First-principles data

Au3PS3 (R3c) | PET-MAD-S 1.6 (machine-learned potential) | cell volume per atom 21.9 A^3/atom
Bi2GaSbTe6 (Cm) | DFT-r2SCAN | cell volume per atom 33.5 A^3/atom
AlIn3AsSb3 (R3m) | DFT-r2SCAN | cell volume per atom 31.9 A^3/atom
ordered Si0.75Ge0.25O2 (P3m1) | DFT-PBE | cell volume per atom 18.3 A^3/atom
B3Sb2As (Imm2) | DFT-PBEsol | cell volume per atom 16.4 A^3/atom
rock salt lutetium nitride | PET-MAD-S 1.6 (machine-learned potential) | cell volume per atom 13.1 A^3/atom [lab value: volume = 13.53 Å³/atom (diffraction)]
zirconium tetrabromide (P2/c) | PBE+D3(BJ) | cell volume per atom 32.3 A^3/atom
GaAl2P3 (Imm2) | PBE+D3 | cell volume per atom 20.7 A^3/atom
LaY (P63/mmc) | PET-OMAD-S (machine-learned potential) | cell volume per atom 32.7 A^3/atom
In10AlGaN12 (I-42m) | GFN1-xTB (tight binding) | cell volume per atom 16.5 A^3/atom
ordered In0.75Ga0.25Sb (Amm2) | r²SCAN+D3(BJ) | cell volume per atom 32.8 A^3/atom
Cs2LiSbI4Br2 (Pm) | DFT-PBE | cell volume per atom 44.9 A^3/atom
Zn2GaAl3O8 (R-3m) | SevenNet-0 (machine-learned potential) | cell volume per atom 10.0 A^3/atom
Ag4Zn2Si2S7O (P1) | DFT-PBEsol | cell volume per atom 19.6 A^3/atom
KLiHfN2 (P-4m2) | DFT-PBE | cell volume per atom 17.6 A^3/atom
SnGeSi2O8 (C2) | MACE-MPA-0 (machine-learned potential) | cell volume per atom 16.8 A^3/atom
C3Si5 (Amm2) | DFT-PBEsol | cell volume per atom 12.4 A^3/atom
strontium nitride fluoride (R-3m) | SevenNet-l3i5+D3(BJ) (machine-learned potential) | cell volume per atom 18.7 A^3/atom
Hf2TiSiO8 (I-4m2) | DFT (LDA) | cell volume per atom 11.1 A^3/atom
In2GaSb3 (Imm2) | DFT-r2SCAN | cell volume per atom 33.0 A^3/atom
TiGe3O8 (P3m1) | MACE-MPA-0 (machine-learned potential) | cell volume per atom 22.2 A^3/atom
HfVSi4 (Amm2) | DFT-PBE | cell volume per atom 14.8 A^3/atom
ScInSi2O7 (C2) | DFT-PBE | cell volume per atom 12.1 A^3/atom
Ca2HgSn (I4/mmm) | DFT-PBEsol | cell volume per atom 26.9 A^3/atom
ordered Mg0.5Cd0.5Cu2 (I-4m2) | DFT-PBEsol | cell volume per atom 14.0 A^3/atom
ordered Si0.5Ge2.5N4 (R-3m) | DFT-PBEsol | cell volume per atom 9.7 A^3/atom
rock salt sodium chloride (Fm-3m) | TPSS | cell volume per atom 22.9 A^3/atom [lab value: volume = 22.19 Å³/atom (diffraction)]
In2Ga3AlAs3P3 (P1) | DFT (LDA) | cell volume per atom 22.6 A^3/atom
Sc2AlGaO6 (R3) | DFT-PBE | cell volume per atom 10.6 A^3/atom
ordered Mg0.5Cd0.5Te (Cm) | DFT-PBEsol | cell volume per atom 33.8 A^3/atom
fluorite-type nickel disilicide | DFT-PBEsol | cell volume per atom 13.1 A^3/atom [lab value: volume = 13.17 Å³/atom (diffraction)]
ZrSnS4 (I-4m2) | PET-OMat-S (machine-learned potential) | cell volume per atom 26.5 A^3/atom